Simulation summary

Li3Y6Al2In (Immm) was studied in DFT-r2SCAN, where its density of states within about 0.4 eV of the Fermi energy equals 0.686 states/eV per atom.

Al₄NP₃ (Amm2) was studied in PET-OMat-S+D3(BJ) (machine-learned potential), where its average volume per atom equals 17 Å3/atom.

Within DFT-PBEsol, NaIrTe₂ (P6₃/mmc) ((0001) biaxial strain, ε = -0.75%) (remark: without LO-TO splitting) is found to have a highest optical phonon frequency at Γ of 190 cm-1.

Within DFT-PBEsol, Sc₂C (discandium carbide) (Pnnm) (remark: doubtful) is found to have a dimensionless electron–phonon coupling λel-ph of 0.531 and an electronic mean free path at T = 300 K of 1.937 nm.

Within optPBE-vdW, MgScPt (I4mm) is found to have an average volume per atom of 19 Å3/atom.

Within r2SCAN-L, half-Heusler MgPtSb ((110) biaxial strain, ε = -0.5%) is found to have a density of states within about 0.2 eV of the Fermi energy of 0.418 states/eV per atom, a ⟨vF⟩ of 7.890 10⁵ m/s, an energy relative to the unstrained structure of 0.516 meV/atom and a mean in-plane stress (negative in compression) of -0.739 GPa.

When LaCo2P2 (I4/mmm) at ambient pressure is measured, the ordered moment is 0.46 μB (single crystal, for Co, 2 K, spontaneous magnetisation per Co). ThCr2Si2-type LaCo₂P₂ (at a pressure of 6 GPa) was studied in DFT-PBEsol, where its density of states within about 0.2 eV of the Fermi energy equals 0.738 states/eV per atom, its spin polarization near the Fermi level equals 39.23 % and its max. atomic spin moment ms equals 0.401 Bohr magnetons.

WRu₂Ir (Cmcm) was studied in HSEsol, where its density of states within about 0.2 eV of the Fermi energy equals 0.335 states/eV per atom.

Within DFT-PBEsol, CsLaMo₂O₈ (P-3m1) (remark: without LO-TO splitting) is found to have a highest optical phonon frequency at Γ of 948 cm-1.

ordered Hg₀.₂Zn₀.₈S₀.₂Se₀.₈ (R3m) ((10-10) biaxial strain, ε = -1%) was studied in DFT-HSE06, where its lattice constant c equals 49.49 angstrom, its density equals 5.748 g cm⁻³, its mean nearest-neighbor separation equals 2.440 angstrom, its shortest Se–X distance (X in the first shell) equals 2.442 angstrom, its d_max from Se to its first coordination shell equals 2.613 angstrom and its out-of-plane strain ε⊥ for the (10-10) orientation equals 0.889 %.

BaSrTiNbO₆ (F-43m) was studied in DFT-r2SCAN, where its electron-phonon resistivity at 300 K equals 17 micro-ohm cm.

ordered KYSe₀.₅S₁.₅ (Cm) was studied in DFT-r2SCAN, where its average volume per atom equals 27 Å3/atom.

Within DFT (LDA), Be₃CdZn₂Te₆ (P3m1) is found to have an orientationally averaged effective hole mass (harmonic average) of 0.345 m₀.

BaAlGaB₂O₇ (R3) was studied in PBEsol+D3(BJ), where its conduction-band effective mass equals 0.57 m₀.

Within RPA@r2SCAN, TaZrC₂ (R3m) (remark: doubtful: it includes the strain energy of another functional's geometry) is found to have a formation energy of -0.6 eV per atom.

Within DFT-PBEsol, Ag₂BiGaO₄ (P-3m1) is found to have a computed direct gap Eg,dir of 1.592 eV.

Within rVV10, 1T-PtSe2 (P-3m1) (+0.5% uniaxial strain along [11-20]) is found to have a density of states within about 0.2 eV of the Fermi energy of 0.268 states/eV per atom, a ⟨vF⟩ of 3.947 10⁵ m/s, an energy relative to the unstrained structure of 0.203 meV/atom and an axial stress under uniaxial loading (tensile positive) of 0.565 GPa.

KRhTe₂ (P-3m1) was studied in DFT-HSE06, where its formation energy equals -0.8 eV per atom.

Within DFT-PBEsol, NiSi2P3 (Imm2) (+3% uniaxial strain along [100]) is found to have a lowest zone-centre optic mode frequency (negative when imaginary) of 128.8 cm-1.

Within AM05, K₃InNb₂O₈ (P-3m1) is found to have a conduction-band effective mass of 1.35 m₀.

Within MS-PBEl, MnGa (Pm-3m) is found to have a density of states within about 0.2 eV of the Fermi energy of 0.616 states/eV per atom, a ⟨vF⟩ of 4.525 10⁵ m/s, a spin polarization near the Fermi level of -54.16 % and a max. atomic spin moment ms of 3.341 Bohr magnetons.

Within PBEsol+DMFT, VCr₃Ru₄ (Im-3m) is found to have a computed electronic band gap of 0.0 eV.

tetragonal lanthanum vanadate (I4₁/amd) was studied in PET-OMat-S (machine-learned potential), where its isotropic average of the lattice thermal conductivity tensor at 300 K equals 6.330 W/m·K, its basal-plane (⊥ c) lattice thermal conductivity at T = 300 K equals 5.231 W/m·K, its c-axis κ_lat at 300 K equals 8.526 W/m·K and its mean κ_lat of the monoisotopic crystal at T = 300 K equals 6.338 W/m·K.

ordered Ge₀.₁Sn₀.₉ (R3m) was studied in DFT-r2SCAN, where its lattice parameter a equals 4.588 angstrom, its lattice constant c equals 56.10 angstrom, its density equals 5.559 g cm⁻³, its mean nearest-neighbor separation equals 2.784 angstrom, its shortest Ge–X distance (X in the first shell) equals 2.664 angstrom and its d_max from Ge to its first coordination shell equals 2.760 angstrom.